{"compound": "Na4HgAs2", "space_group": "R-3m, no. 166", "method": "r2SCAN meta-GGA", "volume per atom [A^3/atom]": 28.1}
{"compound": "Lu2Pt3Sn3", "space_group": "P6_3/mcm, no. 193", "method": "r2SCAN meta-GGA", "volume per atom [A^3/atom]": 21.8}
{"compound": "LaScOSe2", "space_group": "P21/m", "method": "r2SCAN+rVV10", "volume per atom [A^3/atom]": 22.5}
{"compound": "KHgSb", "space_group": "P6_3/mmc, no. 194", "method": "HSEsol", "volume per atom [A^3/atom]": 33.9}
{"compound": "MoOF", "space_group": "Pmn2_1, no. 31", "method": "r2SCAN+U", "volume per atom [A^3/atom]": 13.0}
{"compound": "(C6H2O2Cl2)(Cl2)", "space_group": "P-1, no. 2", "method": "r2SCAN+rVV10", "volume per atom [A^3/atom]": 14.7}
{"compound": "TaHS2", "space_group": "P6_3/mmc, no. 194", "method": "r2SCAN+D3", "volume per atom [A^3/atom]": 15.1}
{"compound": "Cs2LiPO4", "space_group": "Cmc2_1, no. 36", "method": "r2SCAN meta-GGA", "volume per atom [A^3/atom]": 17.7}
{"compound": "T2-Nb5SiB2", "method": "GGA-PBE", "volume per atom [A^3/atom]": 14.3}
{"compound": "Pb3S2I2", "space_group": "C2/m, no. 12", "method": "rev-vdW-DF2", "volume per atom [A^3/atom]": 34.5}
{"compound": "AgMoF8", "space_group": "P63", "method": "r2SCAN+U", "volume per atom [A^3/atom]": 17.3}
{"compound": "Li3Ni8Si4O20", "space_group": "P-1, no. 2", "method": "r2SCAN+U", "volume per atom [A^3/atom]": 9.1}
{"compound": "BaSrTe4", "space_group": "I422", "method": "GGA-PBEsol", "volume per atom [A^3/atom]": 35.4}
{"compound": "MgTiN2", "space_group": "R-3m, no. 166", "method": "r2SCANh", "volume per atom [A^3/atom]": 9.7}
{"compound": "TaAl2B6", "space_group": "P6/mmm, no. 191", "system": "no spin", "method": "GGA-PBE", "volume per atom [A^3/atom]": 8.8}
{"compound": "PrAgGa", "space_group": "Imm2, no. 44", "method": "r2SCAN meta-GGA", "volume per atom [A^3/atom]": 22.8}
{"compound": "CoB2O4", "space_group": "Imm2, no. 44", "method": "r2SCAN+U", "volume per atom [A^3/atom]": 8.4}
{"compound": "LiBeP", "space_group": "P4/nmm, no. 129", "method": "HSE06 hybrid DFT", "volume per atom [A^3/atom]": 12.9, "experiment": "volume 13.15 Å³/atom (diffraction)"}
{"compound": "ZrCoNi4", "space_group": "F-43m, no. 216", "method": "r2SCAN meta-GGA", "volume per atom [A^3/atom]": 12.4}
{"compound": "K2LiCuO2", "space_group": "Fmmm, no. 69", "method": "r2SCAN meta-GGA", "volume per atom [A^3/atom]": 19.7}
{"compound": "CaFe2O4", "space_group": "P2_1/m, no. 11", "method": "r2SCAN+U", "volume per atom [A^3/atom]": 12.2}
{"compound": "SrPt3Al2", "space_group": "P6/mmm, no. 191", "method": "GGA-PBE", "volume per atom [A^3/atom]": 18.6, "experiment": "volume 18.02 Å³/atom (293 K, diffraction)"}
{"compound": "Mn2PtTe3I2", "space_group": "P-3m1, no. 164", "method": "r2SCAN+rVV10", "volume per atom [A^3/atom]": 28.2}
{"compound": "Mg3BiSb", "space_group": "P3m1, no. 156", "method": "HSE06+D3", "volume per atom [A^3/atom]": 25.2}
{"compound": "MgPtGe", "space_group": "Pnma, no. 62", "system": "no spin", "method": "r2SCAN meta-GGA", "volume per atom [A^3/atom]": 17.0}
{"compound": "Cs5Pt4Tl", "space_group": "P-42m, no. 111", "method": "r2SCAN meta-GGA", "volume per atom [A^3/atom]": 51.6}
{"compound": "TiP2Se3S3", "space_group": "P1, no. 1", "method": "r2SCAN meta-GGA", "volume per atom [A^3/atom]": 25.6}
{"compound": "Cs2PbF6", "space_group": "P-31m, no. 162", "method": "HSEsol", "volume per atom [A^3/atom]": 22.9}
{"compound": "Ta2VNi3", "space_group": "P6_3/mmc, no. 194", "method": "r2SCAN meta-GGA", "volume per atom [A^3/atom]": 13.2}
{"compound": "Hf2CdN", "space_group": "P6_3/mmc, no. 194", "method": "r2SCAN meta-GGA", "volume per atom [A^3/atom]": 16.8}
{"compound": "Cs2NaCeF6", "space_group": "Fm-3m", "method": "r2SCAN+U", "volume per atom [A^3/atom]": 19.5}
{"compound": "ordered ScPt2In0.5Al0.5", "space_group": "P4/mmm, no. 123", "method": "GGA-PBE", "volume per atom [A^3/atom]": 17.1}